Task: estimate the DFT-PBEsol result for ReSTe [F-43m].
Answer: mean atomic volume 20.9 Å^3/atom
As measured, it has a volume of 21.11 Å³/atom (296 K, diffraction).

Task: estimate the HSE06@PBE result for the (010) facet of NbAlO4 [Cmmm] (6.5 Å thick).
Answer: E_vac − E_VBM 8.29 eV

Task: estimate the DFT-HSE06 result for the (11-20) facet of CuLaOS [P-6m2] (6.0 Å thick).
Answer: electron affinity χ 1.60 eV

Task: estimate the DFT-HSE06 result for a two-dimensional crystal of Cr2Cl3Br3.
Answer: maximum spin magnetic moment on a single atom 3.014 Bohr magnetons

Q: What does DFT-r2SCAN give for the (001) surface of MnP-type PtGe [Pnma] (9.1 Å film)?
A: The surface formation energy is 1.22 J m⁻².

Task: estimate the DFT-PBEsol result for a silver dopant on a silicon site (AgSi) in GeSiO4 [Cmmm] (substituted fraction x = 1/4) (remark: doubtful: the moment doesn't fit the electron count, so bands are partly filled on this k-mesh).
Answer: calculated widest band gap in the vicinity of the Fermi level 1.201 eV and calculated energy gap between occupied and unoccupied states 0.000 eV

Task: estimate the BLYP result for YScN2 [P4/mmm] (remark: doubtful: it includes the strain energy of another functional's geometry).
Answer: ΔEf -1.77 eV per atom

Q: What does RPBE give for PdPtSi2 [Pmc2_1] (remark: doubtful: it includes the strain energy of another functional's geometry)?
A: The ΔEf is -0.50 eV per atom.